Simulation summary

r²SCAN+D3(BJ)-ATM run on Sc4CSe3 in Cmmm, neutral Se interstitial, 32-atom cell finished: density of states within about 0.4 eV of the Fermi level = 0.330 states/eV per atom
optB86b-vdW run on tetragonal Y2NiZn7 in P-4m2, tetragonal, neutral Ni antisite on the Zn site (site 1 of 5), 30-atom supercell finished: density of states within about 0.4 eV of the Fermi level = 0.608 states/eV per atom
BEEF-vdW run on infinite-layer SrCuO2 in P4/mmm, tetragonal, Na substituting for Sr, 1/8 substitution finished: density of states within about 0.4 eV of the Fermi level = 0.316 states/eV per atom
GAM run on orthorhombic Sc5Co2Au in Fmmm, orthorhombic, neutral Co antisite on the Au site, 32-atom supercell finished: density of states within about 0.4 eV of the Fermi level = 1.119 states/eV per atom
WC run on PtNb2S6, 2D sheet finished: density of states within about 0.4 eV of the Fermi level = 0.172 states/eV per atom
SOGGA run on Cu4O3 in I41/amd finished: density of states within about 0.4 eV of the Fermi level = 0.452 states/eV per atom, spin polarisation near the Fermi level = 4.35 %, largest spin moment on one atom = 0.251 μB; vs lab value: ordered moment = 0.46 μB (single crystal, for Cu, single-crystal neutron diffraction)
hybrid DFT (HSE06) run on rhombohedral Sc2GeTe in R3m, rhombohedral, Sb substituting for Te, 1/7 substitution finished: density of states within about 0.4 eV of the Fermi level = 0.194 states/eV per atom
hybrid DFT (HSE06) run on Ta7Mo in Cmmm, Hf substituting for Ta (next to 8 Ta), 3.57% Hf finished: density of states within about 0.4 eV of the Fermi level = 0.965 states/eV per atom
hybrid DFT (HSE06) run on Fe2NiSn3 in Cmmm (remark: doubtful: the cell isn't fully relaxed) finished: density of states within about 0.4 eV of the Fermi level = 0.361 states/eV per atom, spin polarisation near the Fermi level = -4.72 %, largest spin moment on one atom = 2.966 μB
hybrid DFT (HSE06) run on trigonal WTi2C2Si in P3m1, trigonal, neutral Si antisite on the W site (3-fold site), 48-atom supercell finished: density of states within about 0.4 eV of the Fermi level = 0.280 states/eV per atom
hybrid DFT (HSE06) run on orthorhombic La2PtNi3As4 in C222, orthorhombic, Co substituting for Ni (5-fold site), 1/9 substitution finished: density of states within about 0.4 eV of the Fermi level = 0.337 states/eV per atom
DFT (r2SCAN) run on cubic CrCu7 in Fm-3m, cubic, Fe substituting for Cr, 1/4 substitution finished: density of states within about 0.4 eV of the Fermi level = 0.385 states/eV per atom, spin polarisation near the Fermi level = -25.75 %, net spin moment of the cell = 15.6 μB, largest spin moment on one atom = 3.565 μB
SOGGA run on hexagonal Nb4B2SnP in P-6m2, hexagonal finished: density of states within about 0.4 eV of the Fermi level = 0.365 states/eV per atom
DFT (r2SCAN) run on triclinic CuPd7Ag10 in P-1, triclinic, close dopant pair finished: density of states within about 0.4 eV of the Fermi level = 0.326 states/eV per atom, interaction energy of the pair (negative for attraction) = 0.069 eV
DFT (PBEsol) run on monoclinic Mn5Co2 in C2/c, monoclinic finished: density of states within about 0.4 eV of the Fermi level = 1.176 states/eV per atom, shear modulus (Hill average) = 169.5 GPa, Young's modulus (Hill average) = 430.4 GPa, Poisson's ratio (Hill average) = 0.269, longitudinal speed of sound in a polycrystal = 7.644 km/s, transverse speed of sound in a polycrystal = 4.295 km/s
DFT (r2SCAN) run on hexagonal La5Pb3S in P63/mcm, hexagonal, neutral vacant Pb site, 36-atom supercell finished: density of states within about 0.4 eV of the Fermi level = 0.776 states/eV per atom